Q: What does DD-r2SCANH give for Ca2PbCl6 (space group C2/m)?
A: The calculated band gap is 6.12 eV.

Task: estimate the DD-RSH-CAM result for antimony phosphate (space group Cmcm).
Answer: calculated band gap 6.37 eV

Q: What does r2SCAN give for Sr2Cu (space group Pnnm) (on the lattice of Sr2Au)?
A: The calculated band gap is 0.00 eV.

Task: estimate the HSE06 result for BaCdBO3F (space group P-6).
Answer: calculated band gap 4.36 eV

Task: estimate the B3LYP+SOC result for Au2CdI4 (space group I-42m).
Answer: calculated band gap 1.87 eV

Q: What does HSE06 give for Be5ZnO6 (space group P31m)?
A: The calculated band gap is 7.07 eV.

Task: estimate the HLE17 result for Cr2AlB (space group P6_3/mmc) (uniaxially strained by +0.8% along [11-20]).
Answer: calculated band gap 0.00 eV

Task: estimate the HSE06 result for Al2BP2As (space group P3m1) ((10-10) biaxial strain, ε_∥ = -1.5%, ε_⊥ = 0).
Answer: calculated band gap 1.66 eV

Q: What does HSE06 give for ordered In0.5Al0.5P0.75As0.25 (space group Cmm2)?
A: The calculated band gap is 1.94 eV.

Task: estimate the PBEsol result for HfVSi2O7 (space group C2) (at 4.5 gigapascals).
Answer: calculated band gap 0.82 eV

Task: estimate the HSE06 result for Ag2CuSn (space group Imm2).
Answer: calculated band gap 0.00 eV

Q: What does HSE06 give for BeZn4S4Te (space group R3m) (-3.6% [11-20] uniaxial strain, lateral dimensions fixed)?
A: The calculated band gap is 0.95 eV.

Experimentally, unstrained WSe2 (P63/mmc) has a band gap of 1.2 eV (indirect).
Task: estimate the LDA result for 2H-tungsten diselenide (uniaxially strained by -2% along [0001]).
Answer: calculated band gap 0.74 eV

Task: estimate the r2SCAN+D4 result for ordered Mg0.5Cd0.5Se0.5S0.5 (space group Pmm2).
Answer: calculated band gap 1.30 eV

Q: What does TASK give for ordered Mg0.4Cd0.6S (space group R-3m) ((10-10) biaxial strain, ε_∥ = +2%, ε_⊥ = 0)?
A: The calculated band gap is 2.21 eV.

Task: estimate the HSEsol result for W4MoC5 (space group P-6m2).
Answer: calculated band gap 0.00 eV

When Cu2ZnSiS4 (Pmn21) is measured, the band gap is 3.04 eV (orthorhombic, wurtzite-derived).
Q: What does evGW0@r2SCAN give for wurtz-stannite copper zinc silicon sulfide?
A: The calculated band gap is 2.46 eV.

Q: What does HSE06 give for NbCu5 (space group F-43m) (at 6 gigapascals)?
A: The calculated band gap is 0.00 eV.

Q: What does rVV10 give for SrAl2Se4 (space group I422)?
A: The calculated band gap is 2.82 eV.

Task: estimate the r2SCAN result for RbMoSeO6 (space group P312) (+1% uniaxial strain along [11-20]).
Answer: calculated band gap 0.00 eV

Task: estimate the PBEsol result for SrTiIr (space group P4/nmm).
Answer: calculated band gap 0.00 eV

Task: estimate the r2SCAN result for K2BrClF2 (space group I4mm).
Answer: calculated band gap 2.64 eV

Task: estimate the HSE06 result for Zr2PdZn3In2 (space group P-4m2) (on the lattice of Zr2PdCu3In2).
Answer: calculated band gap 0.00 eV

Task: estimate the HSE06 result for BaMg2O3 (space group Immm) (at 4 gigapascals).
Answer: calculated band gap 4.74 eV

Task: estimate the WC result for YAuP2 (space group I-4m2).
Answer: calculated band gap 0.00 eV

Task: estimate the HSE06 result for Al2Ga2NAs3 (space group Pmm2).
Answer: calculated band gap 0.77 eV

Q: What does LDA give for SrH2SeS (space group P3m1)?
A: The calculated band gap is 2.64 eV.

In the lab, Li2CoSnS4 (monoclinic, Pc) shows a band gap of 2.42 eV.
Q: What does PBEsol give for Li2CoSnS4 (space group I-42m)?
A: The calculated band gap is 0.00 eV.

Task: estimate the r2SCAN result for Zr4PdAu (space group Cmmm).
Answer: calculated band gap 0.00 eV

Experiment gives InGaZnO4 (R-3m) a band gap of 3.27 eV (powder, optical gap).
Q: What does HSE06 give for IGZO (space group Imma)?
A: The calculated band gap is 3.39 eV.

Q: What does HSE06 give for LiAgPb2I6 (space group R3) (at 4 gigapascals)?
A: The calculated band gap is 3.21 eV.

Task: estimate the HSE06 result for LuSH (space group P-6m2).
Answer: calculated band gap 2.32 eV